Relaxed structures from a DFT study of interstitial Co in ZrSiO4 (I41/amd)

They can include metastable forms and reference structures, such as a clean host or a free molecule. Learned potentials proposed many of the starting structures, and made any amorphous part.

A periodic cell (CoO168Si42Zr42, charge -2, atomic moments summing to 1 μB), relaxed in r2SCAN:
253
Lattice="-13.2452 0 5.988 -6.6226 -13.2452 0 3.3113 3.3113 14.9701" pbc="T T T"
O -4.541 -8.287 0.329
Si -3.315 -4.97 0.745
O -7.357 -12.713 0.873
O -6.563 -10.467 1.19
O -9.968 -12.797 1.783
O -3.309 -6.192 1.815
O -3.335 -3.758 1.822
Si -6.655 -11.873 2.166
Si -6.621 -4.999 2.233
Zr -3.266 -1.651 2.224
O -7.849 -8.309 2.665
O -5.407 -8.293 2.686
O -5.391 -1.654 2.657
O -1.234 -1.72 2.701
O -12.04 -11.589 3.319
O -7.847 -11.612 3.321
O -7.841 -4.979 3.305
O -5.405 -4.983 3.312
O -5.404 -11.424 3.452
Zr -9.903 -11.599 3.726
Si -6.635 -8.289 3.745
Zr -9.935 -4.98 3.729
Zr -3.309 -4.951 3.733
Si -6.604 -1.657 3.733
O -9.903 -2.895 4.134
O -9.95 -9.504 4.16
O -9.936 -7.073 4.159
O -3.319 -7.037 4.17
O -3.333 -2.88 4.173
O -3.3 -0.437 4.168
O -13.262 -9.492 4.812
O -13.252 -7.052 4.821
O -6.633 -7.051 4.801
O -6.602 -2.88 4.801
O -6.62 -0.436 4.807
O -6.663 -9.468 4.854
O -0.177 -0.43 4.988
Zr -13.259 -11.584 5.236
Zr -6.63 -11.573 5.247
Si -9.947 -8.29 5.235
Zr -6.617 -4.966 5.225
Si -9.911 -1.682 5.214
Si -3.313 -1.658 5.237
Zr -13.246 -4.92 5.25
O -8.703 -5.006 5.643
O -17.81 -11.628 5.651
O -15.367 -11.595 5.676
O -11.172 -11.597 5.668
O -8.73 -11.559 5.671
O -11.138 -4.991 5.652
O -4.533 -4.967 5.664
O -2.093 -4.949 5.663
O -15.349 -8.28 6.311
O -11.168 -8.291 6.306
O -8.732 -8.282 6.312
O -4.54 -8.267 6.313
O -11.113 -1.723 6.282
O -8.676 -1.686 6.27
O -2.129 -1.693 6.349
O -4.542 -1.642 6.304
Si -16.604 -11.592 6.738
Si -9.949 -11.589 6.734
Zr -13.259 -8.255 6.734
Zr -6.64 -8.274 6.733
Si -9.918 -5.019 6.718
Si -3.313 -4.961 6.733
Zr -6.61 -1.649 6.732
Zr -13.192 -1.489 6.843
O -13.272 -3.741 7.11
O -13.253 -10.357 7.157
O -6.626 -10.35 7.183
O -13.248 -6.177 7.176
O -6.625 -6.185 7.156
O -6.62 -3.747 7.154
O -6.633 0.446 7.163
O 0.012 0.447 7.22
O -16.577 -10.369 7.811
O -9.949 -10.375 7.814
O -9.94 -6.23 7.795
O -3.312 -6.183 7.803
O -9.863 -3.823 7.801
O -3.326 -3.751 7.815
O -9.926 0.429 7.825
O -3.308 0.438 7.812
Si -13.251 -11.574 8.232
Zr -16.567 -8.279 8.236
Zr -9.951 -8.293 8.232
Zr -3.323 -8.275 8.236
Si -6.624 -4.965 8.227
Si -13.247 -4.919 8.214
Zr -9.892 -1.75 8.185
Zr -3.305 -1.656 8.231
Si -6.616 -11.568 8.256
O -7.803 -1.656 8.642
O -14.476 -8.262 8.656
O -12.038 -8.27 8.659
O -7.858 -8.276 8.656
O -5.414 -8.272 8.658
O -11.917 -2.082 8.709
O -1.224 -1.657 8.677
O -5.38 -1.647 8.664
Co -11.78 -0.105 8.652
O -14.456 -11.56 9.317
O -12.023 -11.581 9.3
O -7.838 -4.981 9.305
O -5.405 -4.962 9.299
O -14.463 -4.927 9.301
O -12.025 -4.948 9.293
O -1.218 1.679 9.325
O 1.227 1.685 9.329
Si -6.636 -8.275 9.725
Si -13.258 -8.246 9.732
Zr -9.94 -4.972 9.724
Zr -3.319 -4.965 9.729
Si 0.005 -1.651 9.736
Si -6.605 -1.645 9.728
Si -13.198 -1.496 9.709
Zr -3.307 1.653 9.733
Zr -16.57 -11.55 9.773
O -3.331 -7.054 10.142
O -16.536 -9.467 10.166
O -9.953 -9.501 10.157
O -9.951 -7.062 10.153
O -9.834 -2.908 10.183
O -3.31 -2.877 10.16
O -9.957 -0.447 10.158
O -3.303 -0.433 10.162
O -13.255 -9.471 10.802
O -6.642 -9.491 10.799
O -13.259 -7.026 10.799
O -6.64 -7.05 10.789
O -6.615 -2.864 10.802
O -13.236 -2.793 10.814
O -6.616 -0.423 10.798
O 0.004 -0.428 10.804
Zr -13.243 -11.57 11.219
Si -9.96 -8.279 11.224
Si -3.321 -8.273 11.218
Si -16.563 -8.25 11.233
Zr -6.638 -4.955 11.22
Zr -13.248 -4.88 11.203
Si -9.922 -1.672 11.227
Si -3.306 -1.656 11.23
Zr 0.015 1.668 11.242
O -11.162 -4.959 11.647
O -8.725 -4.981 11.649
O -4.528 1.654 11.649
O -17.77 -11.603 11.706
O -15.327 -11.583 11.67
O -4.542 -4.969 11.65
O -2.104 -4.974 11.651
O -2.09 1.661 11.66
O 2.111 1.674 11.655
O -15.348 -8.257 12.308
O -11.178 -8.277 12.295
O -8.745 -8.278 12.296
O -4.556 -8.277 12.27
O -11.14 -1.662 12.305
O -4.529 -1.655 12.296
O -2.087 -1.66 12.3
O -8.704 -1.636 12.306
Zr -13.261 -8.248 12.719
Zr -6.665 -8.248 12.707
Si -9.944 -4.97 12.72
Si -3.324 -4.965 12.726
Zr 0.005 -1.653 12.725
Zr -13.262 -1.639 12.724
Zr -6.62 -1.642 12.722
Si -3.312 1.648 12.728
Si -9.919 1.653 12.75
O -13.238 -10.354 13.143
O -13.252 -6.176 13.149
O -6.691 -6.141 13.101
O -13.253 -3.741 13.15
O -6.612 0.448 13.143
O 0 0.443 13.137
O -6.604 -10.357 13.16
O -6.623 -3.724 13.153
O -16.542 -10.364 13.809
O -9.95 -10.374 13.796
O -9.956 -6.188 13.795
O -3.329 -6.183 13.799
O -9.932 -3.751 13.793
O -3.316 -3.75 13.793
O -9.91 0.438 13.823
O -3.314 0.425 13.794
Zr -9.964 -8.285 14.224
Zr -3.412 -8.285 14.209
Si -13.253 -4.96 14.218
Si -6.636 -4.957 14.212
Zr -9.938 -1.656 14.222
Zr -3.31 -1.679 14.226
Si -6.611 1.669 14.213
Si 0.015 1.655 14.225
O -5.546 -8.045 14.521
O -14.48 -8.267 14.65
O -12.047 -8.269 14.644
O -7.843 -1.655 14.644
O -5.403 -1.656 14.639
O -1.223 -1.659 14.643
O -7.913 -8.288 14.653
O -12.016 -1.658 14.663
O -14.472 -4.96 15.294
O -12.035 -4.959 15.294
O -7.854 -4.964 15.289
O -5.414 -4.987 15.283
O 1.212 1.605 15.302
O -7.83 1.665 15.282
O -5.394 1.657 15.288
O -1.23 1.652 15.272
Si -13.261 -8.272 15.722
Si -6.659 -8.251 15.691
Zr -3.316 -5.071 15.738
Zr -9.945 -4.97 15.718
Si -6.621 -1.662 15.711
Zr -3.295 1.646 15.72
Zr -9.922 1.657 15.732
O -16.56 -9.492 16.134
O -9.967 -9.501 16.147
O -9.962 -7.058 16.149
O -9.934 -2.881 16.139
O -3.312 -2.912 16.141
O -3.309 -0.46 16.137
O -9.934 -0.441 16.149
O -13.25 -9.497 16.785
O -13.252 -7.052 16.79
O -6.655 -7.052 16.789
O -13.249 -2.874 16.796
O -6.617 -2.885 16.779
O -6.618 -0.442 16.777
Si -9.95 -8.281 17.222
Zr -13.255 -4.967 17.219
Zr -6.632 -4.977 17.212
Si -9.933 -1.664 17.217
Zr -6.608 1.651 17.199
O -11.164 -4.958 17.642
O -8.727 -4.964 17.638
O -8.695 1.645 17.608
O -4.516 1.645 17.633
O -15.339 -8.26 18.256
O -11.171 -8.278 18.297
O -11.159 -1.67 18.278
O -8.703 -1.679 18.271
Zr -13.276 -8.291 18.723
Si -9.944 -4.955 18.717
Si -9.899 1.646 18.711
O -13.258 -6.19 19.14
O -13.262 -3.753 19.137
O -6.608 2.856 19.118
O -9.903 0.399 19.719
O -9.845 2.88 19.747
Si -13.259 -4.971 20.212
O -12.04 -1.666 20.621

A periodic cell (CoO168Si42Zr42, atomic moments summing to 1.1 μB), relaxed in r2SCAN:
253
Lattice="-13.2452 0 5.988 -6.6226 -13.2452 0 3.3113 3.3113 14.9701" pbc="T T T"
O -4.534 -8.274 0.336
Si -3.318 -4.96 0.748
O -7.014 -12.809 1.101
O -6.619 -10.376 1.166
O -9.936 -12.808 1.805
O -3.315 -6.177 1.824
O -3.327 -3.743 1.823
Si -6.628 -4.968 2.248
Zr -3.33 -1.651 2.24
Si -6.521 -11.611 2.256
O -7.846 -8.274 2.673
O -5.406 -8.278 2.691
O -5.412 -1.653 2.672
O -1.239 -1.693 2.673
O -12.011 -11.591 3.314
O -7.79 -11.599 3.326
O -7.848 -4.964 3.32
O -5.408 -4.959 3.321
O -5.402 -11.345 3.478
Zr -9.887 -11.589 3.731
Zr -9.936 -4.975 3.743
Zr -3.318 -4.952 3.745
Si -6.629 -1.653 3.745
Si -6.634 -8.265 3.755
O -9.929 -9.499 4.167
O -9.941 -7.062 4.17
O -3.317 -7.039 4.179
O -9.925 -2.883 4.164
O -3.324 -2.87 4.169
O -3.307 -0.432 4.159
O -13.244 -9.502 4.814
O -13.25 -7.066 4.815
O -6.628 -7.033 4.815
O -6.626 -2.87 4.819
O -6.627 -0.434 4.817
O 0.003 -0.422 4.808
O -6.673 -9.449 4.864
Zr -13.219 -11.587 5.231
Si -9.94 -8.282 5.242
Zr -13.252 -4.988 5.24
Zr -6.625 -4.959 5.244
Si -9.918 -1.672 5.24
Si -3.309 -1.647 5.236
Zr -6.619 -11.554 5.25
O -17.767 -11.621 5.698
O -11.148 -11.592 5.662
O -8.715 -11.583 5.661
O -15.317 -11.542 5.652
O -11.157 -4.971 5.668
O -8.718 -4.969 5.668
O -4.535 -4.958 5.67
O -2.095 -4.955 5.668
O -15.341 -8.273 6.313
O -11.163 -8.287 6.312
O -8.729 -8.265 6.324
O -4.536 -8.265 6.323
O -11.145 -1.709 6.314
O -8.707 -1.663 6.322
O -2.087 -1.652 6.304
O -4.526 -1.644 6.311
Si -9.932 -11.589 6.735
Si -16.506 -11.515 6.739
Zr -13.251 -8.287 6.74
Zr -6.634 -8.265 6.745
Si -9.937 -4.981 6.739
Si -3.314 -4.959 6.741
Zr -13.343 -1.712 6.68
Zr -6.607 -1.651 6.739
O -13.244 -10.371 7.166
O -6.629 -10.36 7.177
O -13.25 -6.208 7.166
O -6.628 -6.176 7.166
O -13.252 -3.782 7.151
O -6.625 -3.737 7.169
O -6.628 0.438 7.165
O -0.002 0.437 7.169
Co -11.769 0.113 7.316
O -9.934 -10.372 7.81
O -16.528 -10.333 7.832
O -9.943 -6.195 7.814
O -3.315 -6.178 7.815
O -9.925 -3.768 7.822
O -3.313 -3.74 7.812
O -3.307 0.437 7.808
O -9.865 0.468 7.803
Si -13.247 -11.589 8.239
Si -6.626 -11.588 8.237
Zr -16.561 -8.252 8.25
Zr -9.941 -8.285 8.235
Zr -3.318 -8.271 8.246
Si -13.251 -4.986 8.235
Si -6.626 -4.959 8.239
Zr -3.303 -1.652 8.234
Zr -9.891 -1.708 8.255
O -12.029 -1.608 8.646
O -14.47 -8.271 8.664
O -12.03 -8.283 8.664
O -7.851 -8.271 8.663
O -5.407 -8.27 8.666
O -7.825 -1.654 8.667
O -1.218 -1.656 8.656
O -5.391 -1.65 8.662
O -14.466 -11.584 9.314
O -12.026 -11.59 9.307
O -14.469 -4.97 9.309
O -12.029 -4.971 9.306
O -7.847 -4.962 9.311
O -5.406 -4.961 9.311
O -1.223 1.655 9.31
O 1.218 1.657 9.305
Si -13.25 -8.274 9.735
Si -6.63 -8.275 9.732
Zr -9.938 -4.982 9.74
Zr -3.315 -4.963 9.734
Si -6.605 -1.651 9.739
Si 0 -1.657 9.729
Si -13.261 -1.641 9.725
Zr -3.313 1.654 9.731
Zr -16.556 -11.551 9.789
O -9.944 -0.428 10.148
O -16.531 -9.474 10.181
O -9.943 -9.501 10.158
O -9.944 -7.062 10.16
O -3.307 -7.056 10.162
O -9.934 -2.872 10.16
O -3.311 -2.874 10.157
O -3.311 -0.436 10.158
O -13.253 -9.493 10.809
O -6.631 -9.495 10.802
O -13.25 -7.053 10.807
O -6.634 -7.055 10.805
O -13.227 -2.867 10.792
O -6.617 -2.871 10.808
O -6.615 -0.43 10.807
O -0.002 -0.438 10.8
Zr -13.24 -11.584 11.23
Si -16.558 -8.253 11.245
Si -9.947 -8.283 11.23
Si -3.308 -8.276 11.236
Zr -13.251 -4.96 11.228
Zr -6.626 -4.963 11.231
Si -3.313 -1.656 11.23
Si -9.936 -1.643 11.23
Zr -0.012 1.656 11.22
O 2.079 1.643 11.636
O -17.763 -11.596 11.699
O -15.331 -11.582 11.667
O -11.158 -4.966 11.653
O -8.721 -4.966 11.652
O -4.535 -4.964 11.655
O -2.097 -4.965 11.654
O -4.538 1.655 11.651
O -2.103 1.657 11.652
O -15.34 -8.255 12.317
O -11.166 -8.278 12.302
O -8.729 -8.279 12.302
O -4.54 -8.269 12.295
O -4.534 -1.657 12.302
O -2.095 -1.659 12.302
O -11.152 -1.647 12.304
O -8.713 -1.645 12.297
Zr -13.252 -8.271 12.731
Zr -6.644 -8.27 12.717
Si -9.939 -4.967 12.727
Si -3.316 -4.965 12.728
Zr -6.623 -1.652 12.728
Zr -0.006 -1.658 12.721
Zr -13.242 -1.643 12.72
Si -3.321 1.654 12.726
Si -9.918 1.658 12.754
O -6.648 -10.369 13.143
O -6.643 -6.175 13.14
O -13.246 -3.74 13.147
O -0.037 0.435 13.134
O -13.249 -10.365 13.155
O -13.249 -6.179 13.151
O -6.628 -3.741 13.152
O -6.627 0.44 13.153
O -16.542 -10.363 13.816
O -9.954 -10.37 13.795
O -9.943 -6.186 13.798
O -3.319 -6.187 13.797
O -9.936 -3.747 13.796
O -3.313 -3.748 13.802
O -9.913 0.436 13.818
O -3.327 0.433 13.796
Zr -9.946 -8.28 14.224
Zr -3.375 -8.274 14.219
Si -13.249 -4.958 14.222
Si -6.629 -4.964 14.222
Zr -9.935 -1.658 14.227
Zr -3.315 -1.66 14.226
Si -6.631 1.659 14.224
Si -0.056 1.651 14.207
O -5.456 -8.224 14.596
O -12.024 -1.657 14.647
O -7.845 -1.659 14.648
O -5.407 -1.656 14.648
O -1.225 -1.653 14.647
O -14.47 -8.275 14.656
O -12.033 -8.275 14.652
O -7.868 -8.276 14.651
O -14.468 -4.962 15.296
O -12.03 -4.964 15.296
O -7.847 -4.968 15.296
O -5.409 -4.968 15.293
O 1.147 1.62 15.285
O -7.846 1.659 15.3
O -5.414 1.656 15.299
O -1.266 1.659 15.285
Si -13.251 -8.278 15.725
Si -6.637 -8.271 15.711
Zr -9.939 -4.971 15.719
Zr -3.315 -4.986 15.728
Si -6.626 -1.658 15.72
Zr -9.94 1.654 15.724
Zr -3.331 1.655 15.721
O -9.941 -9.499 16.144
O -9.936 -7.059 16.146
O -9.934 -2.881 16.143
O -3.313 -2.879 16.148
O -9.937 -0.443 16.149
O -3.321 -0.437 16.145
O -16.558 -9.497 16.154
O -13.248 -9.498 16.799
O -13.248 -7.059 16.799
O -6.615 -7.059 16.791
O -13.25 -2.877 16.79
O -6.625 -2.877 16.793
O -6.629 -0.438 16.792
Si -9.924 -8.28 17.218
Zr -13.252 -4.966 17.218
Zr -6.624 -4.969 17.216
Si -9.938 -1.664 17.218
Zr -6.629 1.651 17.215
O -11.16 -4.974 17.643
O -8.718 -4.97 17.64
O -8.718 1.639 17.637
O -4.54 1.657 17.646
O -15.339 -8.281 18.302
O -11.147 -8.283 18.288
O -11.16 -1.673 18.287
O -8.718 -1.666 18.291
Zr -13.242 -8.282 18.707
Si -9.937 -4.973 18.712
Si -9.948 1.642 18.694
O -13.263 -6.193 19.149
O -13.253 -3.751 19.137
O -6.622 2.872 19.154
O -9.967 0.412 19.757
O -9.96 2.865 19.751
Si -13.253 -4.965 20.216
O -12.034 -1.655 20.632

A periodic cell (CoO168Si42Zr42, charge +2, atomic moments summing to 2.9 μB), relaxed in r2SCAN:
253
Lattice="-13.2452 0 5.988 -6.6226 -13.2452 0 3.3113 3.3113 14.9701" pbc="T T T"
O -4.531 -8.286 0.333
Si -3.311 -4.954 0.745
O -6.725 -10.336 1.14
O -6.859 -12.798 1.203
O -9.921 -12.806 1.82
O -3.308 -6.172 1.819
O -3.316 -3.737 1.82
Si -6.759 -11.497 2.241
Si -6.625 -4.952 2.252
Zr -3.355 -1.654 2.256
O -7.843 -8.274 2.676
O -5.403 -8.287 2.662
O -1.226 -1.703 2.655
O -5.419 -1.645 2.676
O -12.03 -11.594 3.311
O -7.843 -4.956 3.326
O -5.404 -4.962 3.322
O -7.861 -11.504 3.388
Si -6.617 -8.282 3.742
Zr -9.933 -4.971 3.748
Zr -3.314 -4.957 3.745
Si -6.638 -1.657 3.747
Zr -9.964 -11.579 3.753
O -9.945 -9.499 4.166
O -9.938 -7.059 4.17
O -3.316 -7.05 4.166
O -9.979 -2.863 4.195
O -3.315 -2.867 4.163
O -3.296 -0.43 4.163
O -13.237 -9.51 4.81
O -6.58 -9.521 4.797
O -13.247 -7.075 4.81
O -6.621 -7.069 4.82
O -6.618 -2.875 4.82
O -6.637 -0.436 4.82
O -0.021 -0.408 4.789
Zr -13.218 -11.59 5.226
Si -9.936 -8.281 5.24
Zr -13.247 -5.013 5.22
Zr -6.617 -4.972 5.242
Si -3.294 -1.65 5.237
Si -9.92 -1.637 5.249
Zr -6.654 -11.586 5.288
O -15.32 -11.506 5.593
O -11.152 -11.598 5.668
O -8.72 -11.595 5.687
O -11.16 -4.979 5.669
O -8.714 -4.974 5.666
O -4.528 -4.965 5.664
O -2.089 -4.958 5.66
O -17.822 -11.702 5.905
O -15.338 -8.28 6.305
O -11.154 -8.286 6.314
O -8.71 -8.295 6.305
O -4.536 -8.266 6.318
O -8.706 -1.706 6.328
O -2.07 -1.658 6.301
O -4.513 -1.648 6.307
O -11.159 -1.55 6.34
Si -16.422 -11.499 6.74
Zr -13.243 -8.293 6.738
Zr -6.622 -8.271 6.741
Si -9.934 -5.002 6.731
Si -3.307 -4.965 6.736
Zr -13.395 -1.779 6.689
Zr -6.576 -1.665 6.728
Si -9.94 -11.599 6.753
O -13.25 -10.383 7.161
O -6.623 -10.376 7.162
O -13.248 -6.204 7.154
O -6.625 -6.187 7.162
O -13.235 -3.776 7.16
O -6.614 -3.748 7.162
O -6.638 0.429 7.162
O 0.007 0.439 7.162
Co -11.59 0.114 7.485
O -9.941 -10.378 7.816
O -16.455 -10.338 7.842
O -9.929 -6.206 7.812
O -3.309 -6.184 7.811
O -9.943 -3.776 7.809
O -3.305 -3.745 7.807
O -9.698 0.447 7.779
O -3.31 0.425 7.815
Si -13.229 -11.598 8.238
Zr -9.935 -8.297 8.232
Zr -3.314 -8.271 8.236
Zr -16.551 -8.236 8.237
Si -13.243 -5 8.238
Si -6.619 -4.969 8.236
Zr -3.282 -1.662 8.238
Si 0 1.654 8.244
Zr -9.781 -1.779 8.281
O -12.018 -1.55 8.63
O -14.465 -8.274 8.659
O -12.026 -8.288 8.657
O -7.842 -8.284 8.655
O -5.402 -8.277 8.662
O -7.78 -1.685 8.672
O -5.365 -1.653 8.656
O -1.2 -1.657 8.652
O -18.605 -11.701 9.065
O -14.44 -11.586 9.33
O -12.014 -11.598 9.308
O -14.463 -4.97 9.304
O -12.018 -4.98 9.3
O -7.844 -4.96 9.304
O -5.402 -4.972 9.309
O -1.222 1.651 9.308
O 1.218 1.658 9.312
Si -13.244 -8.28 9.73
Si -6.625 -8.279 9.73
Zr -9.928 -5.012 9.747
Zr -3.309 -4.963 9.728
Si -6.558 -1.659 9.75
Si 0.017 -1.655 9.729
Si -13.257 -1.637 9.722
Zr -3.309 1.646 9.737
Zr -16.485 -11.548 9.767
O -9.911 -0.444 10.122
O -16.569 -9.488 10.167
O -9.936 -9.509 10.156
O -9.937 -7.074 10.155
O -3.288 -7.056 10.167
O -9.907 -2.882 10.158
O -3.299 -2.876 10.157
O -3.295 -0.44 10.159
O -13.249 -9.498 10.805
O -6.624 -9.497 10.805
O -13.243 -7.057 10.8
O -6.629 -7.06 10.804
O -13.2 -2.863 10.775
O -6.589 -2.877 10.813
O -6.598 -0.432 10.806
O 0.014 -0.437 10.801
Si -16.563 -8.261 11.235
Si -9.943 -8.292 11.228
Si -3.293 -8.277 11.233
Zr -13.243 -4.971 11.223
Zr -6.617 -4.968 11.23
Si -3.302 -1.658 11.232
Si -9.92 -1.645 11.226
Zr -6.602 1.66 11.242
Zr -0.009 1.654 11.226
O -17.781 -11.592 11.605
O -11.149 -4.969 11.645
O -8.713 -4.976 11.649
O -2.087 -4.955 11.647
O -15.347 -11.581 11.655
O -4.528 -4.962 11.652
O -4.531 1.654 11.654
O -2.095 1.657 11.655
O 2.084 1.666 11.658
O -15.341 -8.27 12.301
O -11.162 -8.282 12.298
O -8.724 -8.282 12.299
O -4.526 -8.274 12.298
O -4.522 -1.653 12.305
O -2.084 -1.658 12.305
O -11.149 -1.64 12.281
O -8.703 -1.644 12.296
Si -16.58 -11.585 12.72
Zr -13.25 -8.274 12.72
Zr -6.649 -8.274 12.712
Si -9.932 -4.965 12.724
Si -3.305 -4.95 12.717
Zr -13.231 -1.662 12.723
Zr -6.609 -1.655 12.734
Zr -0.001 -1.661 12.721
Si -3.314 1.658 12.728
O -6.645 -10.366 13.148
O -13.245 -6.182 13.143
O -6.622 -6.185 13.149
O -13.238 -3.744 13.136
O -6.627 -3.745 13.149
O -0.03 0.434 13.142
O -13.254 -10.368 13.151
O -6.631 0.44 13.15
O -16.585 -10.366 13.79
O -9.948 -10.367 13.796
O -9.937 -6.183 13.796
O -3.3 -6.177 13.785
O -9.932 -3.74 13.788
O -3.307 -3.739 13.8
O -9.957 0.439 13.787
O -3.319 0.44 13.8
Zr -9.944 -8.275 14.215
Zr -3.386 -8.237 14.186
Si -13.242 -4.963 14.216
Si -6.626 -4.964 14.221
Zr -9.923 -1.654 14.22
Zr -3.308 -1.642 14.223
Si -6.638 1.658 14.224
Si -0.063 1.654 14.205
O -14.47 -8.279 14.64
O -12.029 -8.277 14.642
O -7.857 -8.279 14.643
O -5.431 -8.27 14.623
O -12.013 -1.655 14.638
O -1.217 -1.652 14.645
O -7.839 -1.647 14.65
O -5.4 -1.648 14.652
O -14.461 -4.962 15.29
O -12.025 -4.963 15.29
O -7.843 -4.965 15.295
O -5.405 -4.955 15.293
O 1.159 1.63 15.282
O -7.857 1.656 15.297
O -5.423 1.658 15.301
O -1.256 1.664 15.298
Si -13.25 -8.279 15.705
Si -6.643 -8.275 15.714
Zr -9.934 -4.964 15.713
Zr -3.319 -4.922 15.715
Si -6.62 -1.649 15.725
Zr -9.942 1.658 15.719
Zr -3.339 1.66 15.717
O -9.937 -9.5 16.135
O -9.93 -7.056 16.134
O -9.931 -2.873 16.139
O -3.312 -2.86 16.148
O -9.93 -0.43 16.146
O -3.315 -0.424 16.149
O -16.538 -9.498 16.153
O -13.255 -9.495 16.789
O -13.249 -7.064 16.788
O -6.621 -7.06 16.791
O -13.235 -2.875 16.788
O -6.621 -2.868 16.797
O -6.627 -0.431 16.804
Si -9.931 -8.277 17.197
Zr -13.247 -4.959 17.206
Zr -6.626 -4.96 17.214
Si -9.932 -1.656 17.212
Zr -6.635 1.651 17.217
O -11.161 -4.985 17.641
O -8.717 -4.97 17.634
O -8.716 1.671 17.658
O -4.551 1.652 17.653
O -15.337 -8.284 18.336
O -11.151 -8.282 18.263
O -11.151 -1.665 18.287
O -8.716 -1.658 18.292
Zr -13.217 -8.275 18.663
Si -9.935 -4.982 18.704
Si -9.943 1.666 18.715
O -13.245 -3.758 19.132
O -13.289 -6.211 19.154
O -6.6 2.903 19.162
O -9.957 0.428 19.783
O -9.955 2.866 19.819
Si -13.252 -4.971 20.209
O -12.02 -1.645 20.634
